crystal & space group & system & theory & remark & result & lab value \\
\hline
(010) BiSb$_{3}$S$_{2}$Te$_{4}$ surface & Cm, #8 & 8.3 Å film & HSE03 & - & calculated band gap 1.3 eV & - \\
(010) Te$_{2}$As$_{2}$S surface & C2/m, #12 & 7.7 Å film & HSE06@PBE & - & calculated band gap 1.3 eV & - \\
GeBiSbTe4 & - & Ga substituting for Ge in a sheet, 1 in 4 & PBE & doubtful & total spin magnetic moment of the cell 0.404 Bohr magnetons; maximum site-projected spin moment 0.036 Bohr magnetons & - \\
(11$\bar{2}$0) Al$_{2}$CS surface & R3m, #160 & 8.5 Å film & PBEsol & - & E$_{surf}$ 1.2 J/m² & - \\
(010) ZnCdTe$_{2}$ surface & Cm, #8 & 4.4 Å film & PBE & - & VBM depth below vacuum 5.4 eV & - \\
wurtzite CdS & P63mc & (11-20) surface, 8.4 Å film & HSE06@PBE & - & E$_{vac}$ − E$_{CBM}$ 4.1 eV & CdS (P63mc): electron affinity 4.5 eV \\
B2 AlPd & Pm$\bar{3}$m, #221 & neutral palladium-site vacancy, 32-atom cell & PBE & - & average DOS within approximately ±0.4 eV of the Fermi level 0.351 states/eV per atom & - \\
BiSbBr$_{6}$ & C2, #5 & - & PBE+D3(BJ) & - & m$_{h}$* (harmonic average over directions) 2.065 mₑ & - \\
InGaPSb & R3m & (11-20) surface, 4.2 Å film & PBEsol & - & VBM depth below vacuum 5.2 eV & - \\
Sb$_{2}$InP$_{3}$ & P$\bar{6}$m2, #187 & - & PBEsol & - & atomic volume 26 Å³/atom & - \\
Ba2TiZrO6 & P4/mmm & - & r2SCAN & - & lattice parameter a 4.120 Å; lattice parameter c 8.170 Å; mass per unit volume 6.103 g/cc; mean NN distance 2.182 Å; mean Ti–neighbor distance (6 nearest neighbors) 2.022 Å & - \\
hcp Y & P63/mmc & - & r2SCAN & - & average DOS within approximately ±0.2 eV of the Fermi level 1.808 states/eV per atom & - \\
In$_{3}$AsSb$_{2}$ & Cm, #8 & silicon-for-antimony substitution, under +2.25% of biaxial strain in the (001) plane, 1 in 10 & PBE & doubtful: it includes the strain energy of another functional's geometry & ΔE$_{sub}$ 1.1 eV & - \\
epsilon-Ag3Sn & Pmmn & - & PBEsol & - & average DOS within approximately ±0.2 eV of the Fermi level 0.262 states/eV per atom & - \\
Mo$_{2}$W$_{2}$S$_{7}$Se & Pm, #6 & isolated sheet, 1 layer & PBE+D3(BJ) & doubtful & VBM depth below vacuum 5.6 eV & - \\
Li2TiF6 & P42/mnm & (001) surface, 18.1 Å film & HSE06 & - & E$_{vac}$ − E$_{CBM}$ 3.3 eV & - \\
K$_{2}$Se$_{3}$ & Cmc2$_{1}$, #36 & - & PBE & - & ω$_{max}$(Γ) of the simulation cell 235.2 cm⁻¹ & - \\
(100) Ni$_{2}$HfSi$_{2}$ surface & I4/mmm, #139 & 7.4 Å film & revPBE & doubtful: it includes the strain energy of another functional's geometry & E$_{surf}$ 2.1 J/m² & - \\
Li3InGa & R3m & (11-20) surface, 4.6 Å film & PBEsol & doubtful: it includes the strain energy of another functional's geometry & E$_{surf}$ 0.7 J/m² & - \\
M-TaYO$_{4}$ & - & calcium-for-yttrium substitution, 1 in 4 & r2SCAN & - & lattice parameter a 7.041 Å; unit cell dimension b 10.97 Å; lattice parameter c 5.066 Å; ⟨d$_{NN}$⟩ (dopant site, 8-fold coordination) 2.421 Å; change in cell volume per atom 0.733 % & - \\
Ga$_{2}$In$_{2}$As$_{3}$Sb & Pm, #6 & - & PET-MAD-S 1.6 (machine-learned potential) & - & formation energy per atom -0.3 eV atom⁻¹ & - \\
r-BN & R3m, #160 & isolated sheet, 2 layers & vdW-DF-cx & - & calculated band gap 4.3 eV & BN (R3m): optical gap 6.15 eV (film, 1 layer, 4 K, deep-UV reflectance contrast) \\
TiMoN & I41md & (110) surface, 5.9 Å film & r2SCAN & - & WF 3.5 eV & - \\
GeSnO$_{4}$ & Cmmm, #65 & aluminum-for-germanium substitution, 1 in 4 & PBE & doubtful: it includes the strain energy of another functional's geometry & ΔE$_{sub}$ -2.0 eV & - \\
C15 ZrV2 & Fd-3m & - & r2SCAN & - & lattice parameter a 7.331 Å & a = 7.442 Å (C15) \\
Al3BiAsSb & P3m1 & Pb substituting for Al (next to 1 As and 3 Sb), 1 in 12 & LDA & - & ΔE$_{sub}$ 1.4 eV & - \\
NbSe2Br2 & - & Hf substituting for Nb in a sheet, 1 in 6 & PBEsol & - & calculated max. energy gap near E$_{F}$ 0.551 eV; calculated energy gap between occupied and unoccupied states 0.551 eV & - \\
In4B4N4As3P & P3m1 & - & PBEsol & - & mass per unit volume 5.825 g/cc; mean NN distance 1.829 Å; lattice parameter a 6.820 Å; lattice parameter c 5.762 Å; mean P–neighbor distance (3 nearest neighbors) 2.042 Å; mean As–neighbor distance (3 nearest neighbors) 2.139 Å & - \\
(111) diamond cubic Si surface & - & 18.8 Å film, hydrogen-capped & WC & - & VBM depth below vacuum 4.7 eV & - \\
TlNiFeTeS & C222$_{1}$, #20 & - & RPBE & not the ground state; doubtful: it includes the strain energy of another functional's geometry & formation energy per atom -0.1 eV atom⁻¹ & - \\
(010) Hg$_{3}$Cd$_{2}$ZnS$_{3}$Te$_{3}$ surface & Cm, #8 & 19.5 Å film & r²SCAN+rVV10 & doubtful: it includes the strain energy of another functional's geometry & E$_{surf}$ 0.3 J/m² & - \\
Sn$_{3}$AlWTi & Cc, #9 & - & PET-OMAD-S (machine-learned potential) & - & Voigt–Reuss–Hill shear modulus 48.46 GPa; Young's modulus (Voigt–Reuss–Hill average) 125.9 GPa; ω$_{max}$(Γ) of the simulation cell 310.0 cm⁻¹; ν$_{H}$ 0.299; longitudinal wave velocity of the polycrystalline aggregate 4.465 km/s; speed of sound (shear waves, polycrystal) 2.390 km/s & - \\